First-principles data

Mg2ZnO3 [P-3m1] by DFT (r2SCAN) => G 104 GPa, Young's modulus 261 GPa
aluminium arsenate [#109] by r2SCAN+rVV10 => G 154 GPa, Young's modulus 379 GPa
CoPS [P213] by DFT (r2SCAN) => G 139 GPa, Young's modulus 324 GPa
Hf2Ga3 [Fdd2] by DFT (r2SCAN) => G 73 GPa, Young's modulus 185 GPa
HfGaSb [#129] by DFT (r2SCAN) => G 44 GPa, Young's modulus 115 GPa
Mg3PdGe4O12 [P1] by DFT (r2SCAN) => G 87 GPa, Young's modulus 224 GPa
LuScN2 [R-3m] by DFT (r2SCAN) => G 158 GPa, Young's modulus 375 GPa
cotunnite-type tantalum oxynitride by DFT (r2SCAN) => G 175 GPa, Young's modulus 450 GPa
PaON [#129] by DFT (r2SCAN) => G 103 GPa, Young's modulus 271 GPa
cubic perovskite strontium hafnium sulfide by DFT (r2SCAN) => G 42 GPa, Young's modulus 108 GPa
indium(I) iodide [#225] by DFT (r2SCAN) => G 6 GPa, Young's modulus 16 GPa
marcasite-type osmium dinitride by DFT (r2SCAN) => G 242 GPa, Young's modulus 601 GPa
Ni2GaBi2 [#164] by DFT (r2SCAN) => G 16 GPa, Young's modulus 42 GPa
Zr2Al5Sn [#123] by DFT (r2SCAN) => G 86 GPa, Young's modulus 204 GPa
hafnium oxysulfide [#198] by DFT (r2SCAN) => G 65 GPa, Young's modulus 170 GPa
AcB2P2O2N5 [#31] by DFT (r2SCAN) => G 126 GPa, Young's modulus 299 GPa
B6P [R-3m] by r2SCAN+rVV10 => G 203 GPa, Young's modulus 460 GPa [experiment: shear modulus 205 GPa (polycrystal, derived from nanoindentation modulus and X-ray bulk modulus), Young's modulus 454 GPa (polycrystal, nanoindentation)]
hexagonal gallium(III) nitride by DFT (r2SCAN) => G 114 GPa, Young's modulus 287 GPa [experiment: shear modulus 118 GPa, Young's modulus 323 GPa (single crystal, 298 K)]
alpha-yttrium sulfide fluoride [#129] by DFT (r2SCAN) => G 61 GPa, Young's modulus 155 GPa
SrPd3 [#221] by DFT (r2SCAN) => G 29 GPa, Young's modulus 78 GPa
LiPN2 [#33] by DFT (r2SCAN) => G 113 GPa, Young's modulus 268 GPa
CuBe2O2F [R-3m] by DFT (r2SCAN) => G 96 GPa, Young's modulus 242 GPa
NaReN2 [#194] by DFT (r2SCAN) => G 119 GPa, Young's modulus 298 GPa
SrAgSF [P4/nmm] by DFT (r2SCAN) => G 32 GPa, Young's modulus 82 GPa